DFT results

According to r2SCAN meta-GGA, Na4Al3Si3O12(O2) (P1) has a density of 2.35 g/cm³, an energy above competing phases of 46 meV/atom and a cohesive energy of 5.55 eV/atom. At the r2SCAN meta-GGA level, ZnEuIO$_6$ (P312, #149) shows a density of 6.28 g/cm³, an energy above competing phases of -33 meV/atom and a cohesive energy of 3.92 eV/atom. According to r²SCAN+rVV10, cinnabar-type mercury selenide has a net moment of 0.00 μB/atom. According to r2SCAN meta-GGA, Ge2 Ir2 Nd1 (I4/mmm) has a volume of 18.2 Å³/atom. At the DFT (PBE) level, BeTaBC (P4/nmm, #129) shows an energy of formation of -0.20 eV/atom. According to r2SCAN meta-GGA, TcLaKO$_4$ (P4/nmm, #129) has a calculated band gap of 0.96 eV. According to r2SCAN meta-GGA, AuPtTi$_2$ (I4/mmm, #139) has a volume of 16.0 Å³/atom. At the r²SCAN+U level, KFeO2 (P212121) shows an energy of formation of -1.80 eV/atom. Measurements on KFeO2 (Pbca) find a formation enthalpy of -691 kJ/mol (298 K, thermochemical tables). At the r2SCAN meta-GGA level, BaMgPt2Ag2 (Cmmm) shows a volume of 21.4 Å³/atom. At the r2SCAN meta-GGA level, Y2Cu4P5 (I4/mmm) shows a volume of 16.0 Å³/atom. According to r2SCAN meta-GGA, GaLaGe (P3m1, #156) has a net moment of 0.00 μB/atom. At the r2SCAN meta-GGA level, Au$_2$EuGe$_2$ (I4/mmm, #139) shows a largest atomic moment of 6.83 μB, a magnetisation of 0.00 T, a size of the spin polarisation at Fermi level of 0.0 % and a lead of parallel spins over the best other order of -8 meV per magnetic atom.